{"compound": "V2CAl", "space_group": "R-3m", "system": "on the lattice of V2CSn", "method": "r²SCAN", "resistivity ρ at 300 K [uOhm cm]": 63.1, "lab value": "unstrained V2CAl (P63/mmc): resistivity = 80 μΩ cm (polycrystal, 295 K, four-probe)"}
{"compound": "Au3Cu", "space_group": "P63/mmc, #194", "method": "r²SCAN", "resistivity ρ at 300 K [uOhm cm]": 4.7, "lab value": "Au3Cu (Fm-3m): resistivity = 2.3 μΩ cm (298 K, disordered, phonon part only)"}
{"compound": "Hf2PdSb3", "space_group": "P-4m2", "method": "GGA-PBEsol", "resistivity ρ at 300 K [uOhm cm]": 41.1}
{"compound": "Pd5SnAs", "space_group": "P4/mmm", "method": "r²SCAN", "resistivity ρ at 300 K [uOhm cm]": 22.1}
{"compound": "trigonal barium disilicide", "space_group": "P-3m1, #164", "system": "+3.6% [0001]/[1-100] shear strain", "method": "GGA-PBEsol", "resistivity ρ at 300 K [uOhm cm]": 27.4}
{"compound": "LuTiAl6", "space_group": "P-6m2, #187", "method": "GGA-PBEsol", "resistivity ρ at 300 K [uOhm cm]": 42.5}
{"compound": "NbTi3C4", "space_group": "Cmmm", "method": "GGA-PBEsol", "resistivity ρ at 300 K [uOhm cm]": 15.4}
{"compound": "Hf2Nb2Ga", "space_group": "I4/mmm", "method": "r²SCAN", "resistivity ρ at 300 K [uOhm cm]": 33.1}